DFT results

Task: estimate the SCAN result for WAs [No. 109] (in the unit cell of TaAs).
Answer: calculated bandgap energy 0.00 eV

Q: What does MACE-MPA-0 (machine-learned potential) give for BiPb₂NbO₆ [No. 38]?
A: The V/N is 17.6 Å^3/atom.

Task: estimate the optB88-vdW result for WMo₃Te₈ [No. 44] (at p = 3 GPa) (remark: doubtful).
Answer: conduction-band effective mass 0.51 m_0

Q: What does r2SCAN give for ZnCd2F2Br4 [Pmmm] (remark: doubtful)?
A: The harmonic mean of the directional hole effective masses is 1.280 m_0.

Q: What does PET-OMat-S (machine-learned potential) give for Ni₃Ag₃Sn₂ [No. 115]?
A: The VRH shear modulus G is 23.11 GPa and the E_Hill is 64.94 GPa.

Q: What does PBE give for KSbO₃ (potassium metaantimonate) [No. 148] (+6.75% [0001]/[11-20] shear strain)?
A: The conduction-band effective mass is 0.45 m_0.

Experimentally, AlN (P63mc) at ambient pressure has a shear modulus of 135 GPa (isotropic average of measured elastic constants). Experimentally, AlN (hexagonal, P63mc) at ambient pressure has a Young's modulus of 345 GPa.
Q: What does PW91 give for AlN [Fm-3m] (at 10 GPa)?
A: The VRH shear modulus G is 253.8 GPa, the E_Hill is 591.3 GPa and the enthalpy relative to the wurtzite phase is 19.92 meV per atom.

Task: estimate the PBEsol result for Ge₃Si₅ [No. 156] (biaxially strained by -1% in the (0001) plane) (remark: without LO-TO splitting).
Answer: maximum zone-center phonon frequency (no LO-TO splitting) 493 cm-1